Simulation summary

PBEsol+SOC run on monoclinic Al1 O4 W1 [C2/m], molybdenum on the aluminum site, sublattice concentration 1/8 (remark: doubtful: the run may have ended in a false, metastable or unconverged electronic or spin state) finished: net spin moment of the cell = 0.225 μB, largest spin moment on one atom = 0.092 μB, largest orbital moment on one atom, in size = 0.055 μB
HSE06+D3(BJ) run on monoclinic S4 Sn1 V1 [C2/m], ultrathin sheet, 1 layer thick (remark: doubtful: the cells may be in different spin or electronic states, so their differences needn't come from the stated change) finished: largest spin moment on one atom = 1.118 μB
MS2 run on HgC4N2H4Br2 [C2/m], (100) surface, 17.9 Å film finished: calculated band gap = 2.26 eV
MS1 run on orthorhombic Be1 Hg1 Te3 Zn1(010) surface [Imm2], thickness t = 4.3 Å finished: electron affinity = 3.35 eV
r2SCAN meta-GGA run on Nb8W [I4/mmm], (110) surface, 6.9 Å film finished: surface energy = 2.26 J/m2
r2SCAN meta-GGA run on gamma′-trinickel aluminide finished: elastic constant C44 = 153.8 GPa, largest spin moment on one atom = 0.344 μB, Poisson's ratio (Hill average) = 0.284, longitudinal speed of sound in a polycrystal = 6.636 km/s, transverse speed of sound in a polycrystal = 3.643 km/s, elastic Debye temperature = 544.3 K; vs measured: C44 125.8 GPa (cubic, single crystal), ordered moment 0.075 μB (cubic Cu3Au type (L1_2), for Ni, magnetisation), Poisson's ratio 0.305 (cubic L12, ceramic, 300 K), Debye temperature 467 K (Cu3Au type, calorimetric, from fit at 10 to 15 K)
HSE06 hybrid DFT run on tetragonal Ga2 La1 Pd1 Rh1(100) surface [P4/nmm], thickness t = 8.7 Å finished: work function = 3.72 eV
SOGGA11 run on tetragonal Ni1 Rh2 Ti1 [P4/mmm] finished: density of states within about 0.4 eV of the Fermi level = 0.921 states/eV per atom
GGA-PBEsol run on monoclinic silica [C2/m], palladium on the silicon site (site 1 of 2), sublattice concentration 1/12 (remark: doubtful: it relaxed to a cell whose proportions differ from the given one's by over 8%) finished: substitution energy = 11.19 eV
r2SCAN meta-GGA run on ScGa3Al2N6 [R3], C substituting for N (site 2 of 4), 1 in 24 finished: lattice constant a = 5.612 Å, lattice constant c = 15.22 Å, mean distance from the doped site to its 4 nearest neighbours = 2.033 Å, change in volume per atom = 0.527 %
r2SCAN meta-GGA run on trigonal Sn2 Sr1 Te3(11-20) surface [P-3m1], thickness t = 4.5 Å finished: surface energy = 0.24 J/m2
mBEEF run on Mg3 Sr4 Zn2, film with its surfaces parallel to the (110) planes, ~8 Å thick, indexed on the ordered crystal's axes, outermost Zn replaced by In finished: work function = 2.92 eV
rMS-RPBEl run on ZrGa2-type TiAl2, silicon on the aluminum site (site 1 of 3), sublattice concentration 1/24 (remark: doubtful: it includes the strain energy of another functional's geometry) finished: substitution energy = -0.02 eV
rVV10 run on rhombohedral Bi1 S15 Ta8 [R3m] finished: density of states within about 0.4 eV of the Fermi level = 0.507 states/eV per atom
BEEF-vdW run on TaRhSi [Pnma], (100) surface, 9.5 Å film finished: calculated band gap = 0.00 eV
r2SCAN+D4 run on CsBC4N4 [I41/a], neutral Cs vacancy, 40-atom cell finished: net spin moment of the cell = 0.997 μB, largest spin moment on one atom = 0.030 μB